With PET-OMAD-S (machine-learned potential), we obtain for Ge<sub>3</sub>Si<sub>6</sub>C [R3m] (remark: without LO-TO splitting) a highest-frequency Γ mode without LO–TO splitting of 727 cm⁻¹. With DFT-r2SCAN, we obtain for ordered In<sub>0.25</sub>Al<sub>0.75</sub>Sb<sub>0.5</sub>As<sub>0.5</sub> [Cm] (-0.8% biaxial strain parallel to (010)) (remark: without LO-TO splitting) a highest-frequency Γ mode without LO–TO splitting of 361 cm⁻¹. With DFT-r2SCAN, we obtain for V<sub>2</sub>WB<sub>6</sub> [R-3m] (remark: without LO-TO splitting) a highest-frequency Γ mode without LO–TO splitting of 919 cm⁻¹. With DFT-r2SCAN, we obtain for zinc-blende boron phosphide (+2% [110] uniaxial strain, lateral dimensions fixed) (remark: without LO-TO splitting) a highest-frequency Γ mode without LO–TO splitting of 814 cm⁻¹. As measured, unstrained BP (zinc blende, F-43m) has a highest zone-centre phonon of 794 cm⁻¹ (300 K, Raman scattering). With DFT-HSE06, we obtain for Sr<sub>2</sub>AlBiO<sub>6</sub> [I4/m] (remark: without LO-TO splitting) a highest-frequency Γ mode without LO–TO splitting of 755 cm⁻¹. With DFT-PBEsol, we obtain for GaBP2 [R3m] (remark: without LO-TO splitting) a highest-frequency Γ mode without LO–TO splitting of 723 cm⁻¹. With DFT-PBEsol, we obtain for AuCuSc<sub>2</sub>Te<sub>4</sub> [I-42m] (remark: without LO-TO splitting) a highest-frequency Γ mode without LO–TO splitting of 239 cm⁻¹. Calculations on Pb<sub>2</sub>Bi<sub>2</sub>STe<sub>4</sub> [R3m] with r2SCAN+rVV10 (remark: without LO-TO splitting) yield a highest-frequency Γ mode without LO–TO splitting of 199 cm⁻¹. Calculations on TaCuAl [Imma] with DFT-r2SCAN (remark: without LO-TO splitting) yield a highest-frequency Γ mode without LO–TO splitting of 517 cm⁻¹. Calculations on MoSnSSe<sub>3</sub> [P3m1] with r2SCAN+rVV10 (remark: without LO-TO splitting) yield a highest-frequency Γ mode without LO–TO splitting of 393 cm⁻¹. Calculations on T′-La2CuO4 [I4/mmm] with DFT-HSE06 (remark: without LO-TO splitting) yield a highest-frequency Γ mode without LO–TO splitting of 504 cm⁻¹. In experiments on La2CuO4 (Cmce), the highest zone-centre phonon is 684 cm⁻¹ (10 K, infrared reflectance with Kramers-Kronig analysis). With Stillinger-Weber (force field), we obtain for ordered Cd<sub>0.8</sub>Hg<sub>0.2</sub>S [R3m] (under an applied pressure of 8 GPa) (remark: without LO-TO splitting) a highest-frequency Γ mode without LO–TO splitting of 418 cm⁻¹. With DFT-PBEsol, we obtain for MgV<sub>2</sub>S<sub>6</sub> [C2/m] (remark: without LO-TO splitting) a highest-frequency Γ mode without LO–TO splitting of 536 cm⁻¹. Calculations on SrCa3O4 [Pm-3m] with DFT-r2SCAN (remark: without LO-TO splitting) yield a highest-frequency Γ mode without LO–TO splitting of 406 cm⁻¹. Calculations on NaCl-type gallium telluride (-1% strain applied along the [111] axis) with PET-OMat-S (machine-learned potential) (remark: without LO-TO splitting) yield a highest-frequency Γ mode without LO–TO splitting of 74 cm⁻¹. Experimentally, unstrained GaTe (C2/m) has a highest zone-centre phonon of 284 cm⁻¹ (Raman scattering). With MACE-MPA-0 (machine-learned potential), we obtain for GaAl<sub>3</sub>AsBi<sub>3</sub> [P3m1] (remark: without LO-TO splitting) a highest-frequency Γ mode without LO–TO splitting of 304 cm⁻¹.